## altaite (lead telluride), (001) surface, 6.4 Å film
vdW-DF-cx results
electron affinity: 3.36 eV
expt.: PbTe (Fm-3m): electron affinity = 4.6 eV (photoemission)

## 1T-Sc2CCl2 [P-3m1], sheet, 3 layers
r2SCAN+rVV10 results
electron affinity: 5.03 eV

## alpha-gallium oxide(0001) surface, 6.7 Å film
GGA-PBEsol results
electron affinity: 4.09 eV
expt.: Ga2O3 (β): electron affinity = 4 eV (bulk)

## Si2N2O (disilicon dinitride oxide) [Cmc21], (010) surface, 5.5 Å film
GGA-PBE results
electron affinity: 3.80 eV

## GaSb (gallium antimonide), (110) surface, 17.3 Å film
rVV10 results
electron affinity: 4.20 eV
expt.: electron affinity = 4.06 eV (single crystal, (110) face, photoelectric threshold minus gap)

## 2H-germanium(11-20) surface, 4.1 Å film, hydrogen-capped
GGA-PBE results
electron affinity: 2.74 eV

## InN (indium nitride) [F-43m], (110) surface, 5.3 Å film
optB88-vdW results
electron affinity: 4.65 eV
expt.: InN (P63mc): electron affinity = 5.8 eV (approximate value)

## CaAlAs(11-20) surface [P3m1], 4.0 Å film
GGA-PBEsol results
electron affinity: 3.17 eV

## Pb3S2Se(100) surface [Imm2], 8.6 Å film
GGA-PBE results
electron affinity: 3.57 eV

## SiSSe [P3m1], sheet, 2 layers
PBE+D3(BJ) results
remark: doubtful
electron affinity: 4.91 eV

## CdTeMoO6 [P-421m], two-dimensional structure, 1 layer
PBE0@PBE results
electron affinity: 4.00 eV

## ordered Mg0.5Zn0.5O(11-20) surface [R3m], 9.8 Å film
PBE0@PBE results
electron affinity: 3.15 eV

## BiSeI (bismuth selenoiodide) [Pnma], (010) surface, 4.2 Å film
LDA results
electron affinity: 4.47 eV
expt.: BiSeI (Pnma): electron affinity = 4.1 eV (film, UPS ionisation energy minus the measured optical gap)

## Al2CS(11-20) surface [R3m], 5.2 Å film
PBE0@PBE results
remark: doubtful: the step to a band edge, which was taken from another method's bands, may not hold here
electron affinity: 3.78 eV

## ordered InTe0.5Se0.5 [Pmn21], two-dimensional structure, 1 layer
HSEsol results
electron affinity: 4.05 eV

## Y2Sc2InN5 [I4mm], (110) surface, 9.4 Å film
GGA-PBE results
electron affinity: 2.28 eV